First-principles data

Compound & Space group & Case & Functional & Remark & Result & experiment \\
\hline
CaAg$_2$S$_2$ & No. 164 & pressurized to 5 GPa & DFT-HSE06 & - & cell parameter a 4.112 Å; c 6.661 Å; density ρ 5.447 g/cc; average nearest-neighbor distance 2.622 Å; minimum first-shell distance around Ca 2.804 Å; maximum distance from Ca to its first-shell neighbors 2.804 Å & - \\
Ba$_4$SbTe$_2$I & No. 67 & - & HSE03 & - & computed energy gap 0.77 eV & - \\
Ag$_2$InGaSeTe$_3$ & No. 8 & Cm ordering, 50% unlike pairs & DFT-r2SCAN & - & atomic volume 30.9 Å³ per atom & - \\
TaS2 & R-3m & at 1.5 GPa & r2SCAN+D3(BJ) & - & volume change -3.125 % & - \\
LuCuSn$_2$ & No. 129 & - & PET-OMAD-S (machine-learned potential) & without LO-TO splitting & highest-frequency Γ mode without LO–TO splitting 178 cm-1 & - \\
Ni7Mg & Fm-3m & - & PET-OMat-S (machine-learned potential) & - & atomic volume 11.3 Å³ per atom & - \\
Cu$_2$Co$_2$TeO$_6$ & No. 12 & - & DFT-r2SCAN & - & mean Cu-site bond distance (CN = 2) 1.840 Å & - \\
La2Fe17 & R-3m & - & MACE-MPA-0 (machine-learned potential) & - & atomic volume 14.3 Å³ per atom & - \\
Y4SiO8 & C2/m & at 6 GPa & HSE06@PBE & - & computed energy gap 5.31 eV & - \\
Pd$_5$Al & No. 123 & - & DFT-HSE06 & - & mean density of states in a window of roughly ±0.2 eV centred on E$_F$ 0.687 states/eV per atom & - \\
LaAlRu$_2$O$_6$ & No. 146 & - & PBEsol+DMFT & - & maximum long-time d-shell magnetic moment in the paramagnetic phase 0.184 μB; largest instantaneous d-shell moment m$_{inst}$ 1.306 μB & - \\
Mg$_2$ZrSiO$_6$ & No. 146 & - & DFT-r2SCAN & - & formation enthalpy -3.15 eV atom⁻¹ & - \\
Ba$_2$UMnS$_6$ & No. 225 & uniaxial strain ∥ [110]: +0.5% & SevenNet-0 (machine-learned potential) & - & energy difference ΔE with respect to the unstrained lattice 0.111 meV atom⁻¹; uniaxial stress (tension positive) 0.282 GPa & - \\
CoFe & No. 67 & - & EAM (force field) & - & atomic volume 11.4 Å³ per atom & CoFe (Pm-3m): volume 11.66 Å³/atom (diffraction) \\
Ta$_2$Nb$_2$VC$_5$ & No. 160 & +0.75% (0001) biaxial strain & DFT-PBEsol & doubtful & energy difference ΔE with respect to the unstrained lattice 2.089 meV atom⁻¹ & - \\
Fe6CN2 & P-31m & at 5 GPa & DFT-HSE06 & doubtful: the run may have ended in a false, metastable or unconverged electronic or spin state & net spin moment 1.65 Bohr magnetons per atom & - \\
Pd$_3$Sn & No. 225 & - & SevenNet-l3i5 (machine-learned potential) & doubtful: the cell is unstable against strain in DFT & c$_{11}$ 128.3 GPa; c$_{12}$ 157.4 GPa; c$_{44}$ 55.44 GPa & - \\
SnS$_2$ & - & freestanding sheet, biaxial strain ε$_∥$ = -1.2% & DFT (LDA) & - & lowest zone-center optical phonon frequency (negative if imaginary) 198.6 cm-1 & - \\
BiAsO4 & I41/amd & - & AM05 & doubtful & orientationally averaged effective hole mass (harmonic average) 0.804 m_0 & - \\
PbZn$_7$O$_8$ & No. 156 & (0001) plane strained biaxially by +4.5%, remaining dimensions unchanged & DFT-r2SCAN & - & computed energy gap 1.30 eV & - \\
Na$_4$IrS$_4$ & No. 12 & - & DFT-r2SCAN & not the ground state & net spin moment 0.33 Bohr magnetons per atom & - \\
Au$_3$Ag$_4$Co$_2$In$_3$ & No. 156 & - & DFT-r2SCAN & - & density ρ 11.51 g/cc; average nearest-neighbor distance 2.815 Å; cell parameter a 3.022 Å; c 27.07 Å; mean Co-site bond distance (CN = 12) 2.869 Å & - \\
Pb$_2$Cd$_4$SSe$_5$ & No. 156 & - & DFT-HSE06 & - & computed energy gap 1.47 eV & - \\
Ta2O5 & C2/m & at 6 GPa & DFT-PBEsol & - & computed energy gap 2.07 eV & Ta2O5 (phase not stated) at ambient pressure: band gap 4.0 eV (approximate) \\
SiO$_2$ & No. 9 & +0.75% (001) biaxial strain & DFT-r2SCAN & - & electron effective mass m* 0.56 m_0 & SiO2 (amorphous): electron mass 0.5 m_e (film, tunnelling effective mass, thermally grown thin oxide, Fowler-Nordheim tunnelling) \\
WCr$_2$PtP & No. 123 & - & r2SCAN+SOC & - & mean density of states in a window of roughly ±0.4 eV centred on E$_F$ 0.958 states/eV per atom; max. atomic spin moment m$_s$ 2.967 μB; magnitude of the largest atomic orbital magnetic moment 0.014 μB & - \\
CaLaY$_2$Te$_4$ & No. 10 & - & DFT-r2SCAN & - & formation enthalpy -1.70 eV atom⁻¹ & - \\
Mg2Fe10As3P & C2 & - & MACE-MPA-0 (machine-learned potential) & doubtful: it relaxed to a cell whose proportions differ from the given one's by over 8% & VRH shear modulus G 39.71 GPa; E$_{VRH}$ 105.2 GPa; Hill-averaged Poisson ratio 0.325; longitudinal sound speed in the polycrystalline material 4.761 km s⁻¹; polycrystalline transverse sound velocity 2.424 km s⁻¹; elastic-constant Debye temperature T$_D$ 341.8 K & - \\
GeH$_2$ClI & No. 33 & pressurized to 6 GPa & HSE06+D3 & - & cell parameter a 7.963 Å; cell parameter along the b axis 3.900 Å; c 22.83 Å; density ρ 4.441 g/cc; average nearest-neighbor distance 1.836 Å; minimum first-shell distance around I 2.511 Å & - \\
MnSO4 & Cmcm & -1.2% biaxial strain in the (001) plane & HSEsol & - & net spin moment 0.83 Bohr magnetons per atom & - \\
Ba$_2$TiGeO$_6$ & No. 123 & - & SevenNet-0 (machine-learned potential) & - & atomic volume 12.9 Å³ per atom & - \\
BeCdSiO$_4$ & No. 82 & same cell size and shape as BeCdGeO$_4$ & DFT-r2SCAN & doubtful & orientationally averaged effective hole mass (harmonic average) 1.995 m_0 & - \\